Calculated properties

Ge4Ni3Pt in P4/mmm, no. 123, under an applied pressure of 15 GPa | RPBE | DOS within ~0.2 eV of E_F 0.513 states/eV per atom
Mn in Im-3m, no. 229 | LDA (remark: not the ground state; doubtful) | volume 10 Å³ per atom [experiment: Mn (I-43m): volume = 12.21 Å³/atom (298 K, diffraction)]
O4SnTe in Cmmm, no. 65 | PBE0 | calculated E_gap 2.1 eV
AlCaF6Li in P312, no. 149 | PW91 | lowest q = 0 optical phonon frequency ν_opt (minus sign if imaginary) 121.5 cm⁻¹